Calculated properties

Calculations on ZnCd3STe3 (space group P3m1) with GGA-PBEsol yield a single-crystal elastic constant C44 of 12.68 GPa, a ν (Hill average) of 0.380, an aggregate compressional wave velocity VP of 3.257 km s⁻¹, a transverse elastic wave velocity in the polycrystal of 1.433 km s⁻¹ and a Debye temperature from elastic constants of 154.5 K.
With GGA-PBEsol, we obtain for Na2ZnCl4 (space group Cmmm) a lowest zone-center optical phonon frequency (negative if imaginary) of 74.65 cm⁻¹, a one-third of the trace of the high-frequency dielectric tensor of 2.746 and an orientationally averaged refractive index in the long-wavelength limit of 1.657.
With r²SCAN, we obtain for Li4Mg2Cd2BiSb3 (space group Fmm2) an atomic volume of 25.0 Å³/atom.
Calculations on CdBe3SeTe3 (space group Amm2) with r²SCAN+SOC yield a hole conductivity effective mass (directional harmonic mean) of 0.295 m0.
Calculations on Au3VSe4 (space group P-43m) (+1.5% biaxial strain in the (110) plane) with r²SCAN+rVV10 yield an atomic volume of 26.7 Å³/atom.
Calculations on SiAsS (space group P-1) (-1.2% uniaxial strain along [100]) with PET-MAD-S 1.6+D3(BJ) (machine-learned potential) (remark: without LO-TO splitting) yield a highest optical phonon frequency at Γ of 525 cm⁻¹.
Calculations on In2BiSbS2 (space group Cm) with r²SCAN+rVV10 (remark: doubtful: it includes the strain energy of another functional's geometry) yield a heat of formation of -0.45 eV per atom.
With evGW0@r²SCAN, we obtain for α-HgS (+1.5% uniaxial strain along [0001]) a calculated band-gap energy of 2.51 eV. As measured, unstrained HgS (α (cinnabar, hexagonal), P3121) has a band gap of 2.0 eV.
Calculations on Cs2GeClBr5 (space group I4mm) with r²SCAN (remark: doubtful) yield a hole conductivity effective mass (directional harmonic mean) of 1.299 m0.
Calculations on MgCuN (space group P42/mmc) with MACE-MPA-0 (machine-learned potential) yield an incompressibility of 109 GPa.
Calculations on Ag5BrI4 (space group I4/mmm) (-2% biaxial strain in the (110) plane) with GGA-PBEsol yield a one-third of the trace of the high-frequency dielectric tensor of 8.021 and an orientationally averaged refractive index in the long-wavelength limit of 2.832.
With r²SCAN, we obtain for Cd4HgSSe4 (space group R3m) (+0.8% biaxial strain in the (0001) plane) a calculated band-gap energy of 0.50 eV.
Calculations on L10 MnPd (space group P4/mmm) (+2% uniaxial strain along [001]) with HSE yield a calculated band-gap energy of 0.00 eV.
Calculations on ZrRuI6 (space group P31m) with rVV10 yield a heat of formation of -0.97 eV per atom.
Calculations on Na2Li2SnO4 (space group C2/m) with PBEsol+D3(BJ) (remark: doubtful) yield a hole conductivity effective mass (directional harmonic mean) of 1.560 m0.
With HSE06+BSE, we obtain for Na3HF2 (space group P-3m1) a ground-state direct-exciton binding energy of 1.925 eV, an E_opt (first bright exciton) of 4.641 eV and a BSE refractive index at 589 nm of 1.654.
Calculations on MgRhCuGa (space group Pmmm) with HSE (remark: doubtful: it relaxed to a cell whose proportions differ from the given one's by over 8%) yield a calculated band-gap energy of 0.00 eV.
With HSE, we obtain for ZnIn2Se4 (space group P-42m) a calculated band-gap energy of 1.85 eV. When ZnIn2Se4 (I-4) is measured, the band gap is 1.82 eV.
With r²SCAN, we obtain for Fe3Ge (space group Pm-3m) (-3% uniaxial strain along [111], other dimensions held) (remark: without LO-TO splitting) a highest optical phonon frequency at Γ of 318 cm⁻¹.
With rVV10, we obtain for MnPbSeTe (space group P4mm) (remark: not the ground state) a heat of formation of -0.20 eV per atom.
Calculations on MnCN2 (space group R-3m) with HSE yield a largest on-site spin moment of 4.450 Bohr magnetons.
Calculations on K2HfF4BrCl (space group Cm) (at 3 GPa) with GGA-PBEsol (remark: without LO-TO splitting) yield a highest optical phonon frequency at Γ of 579 cm⁻¹.
Calculations on Zn2Sc3InO8 (space group R-3m) with LDA (remark: doubtful) yield a hole conductivity effective mass (directional harmonic mean) of 0.935 m0.
With HSE, we obtain for MnMoS4 (space group P2/m) a DOS within ~0.4 eV of EF of 0.255 states/eV per atom, a spin polarisation near the Fermi level of 69.78 % and a largest on-site spin moment of 3.602 Bohr magnetons.
Calculations on Mn3Ir (space group Pm-3n) with GGA-PBEsol (remark: not the ground state) yield a single-crystal elastic constant C44 of 74.36 GPa, a largest on-site spin moment of 1.023 Bohr magnetons, a ν (Hill average) of 0.326, an aggregate compressional wave velocity VP of 5.717 km s⁻¹, a transverse elastic wave velocity in the polycrystal of 2.906 km s⁻¹ and a Debye temperature from elastic constants of 427.2 K. When Mn3Ir (phase not stated) is measured, the ordered moment is 2.6 μB (for Mn).
Calculations on delta-Pd2Al3 (+1% biaxial strain in the (11-20) plane) with EAM (force field) yield a lowest zone-center optical phonon frequency (negative if imaginary) of 88.68 cm⁻¹.
With GGA-PBEsol, we obtain for Mg3CdSe2Te2 (space group R3m) (remark: without LO-TO splitting) a highest optical phonon frequency at Γ of 315 cm⁻¹.
With r²SCAN, we obtain for LaZn2GaAl (space group Imm2) an atomic volume of 19.6 Å³/atom.
Calculations on Li2MgCdSb2 (space group P-4m2) with TASK yield a hole conductivity effective mass (directional harmonic mean) of 0.263 m0.
With r²SCAN, we obtain for AuLiCu2 (space group P4/mmm) a DOS within ~0.2 eV of EF of 0.282 states/eV per atom, a mean Fermi velocity ⟨vF⟩ of 8.328 10⁵ m/s, a polarization-averaged intraband plasma energy of 7.416 eV, an ab-plane unscreened plasma frequency of 7.300 eV, an intraband plasma energy for polarisation parallel to the c axis of 7.643 eV and a (ρλ)_avg over directions of 9.371 10⁻¹⁶ Ω m².
Calculations on Mg2GeS4 (space group I-42m) with r²SCAN+rVV10 yield an atomic volume of 23.6 Å³/atom.
With r²SCAN, we obtain for Cs2SeI4 (space group I4/mmm) (-2.4% biaxial strain in the (001) plane) a strain-induced change in total energy of 2.657 meV/atom and a half-trace of the in-plane stress tensor (compression negative) of -0.363 GPa.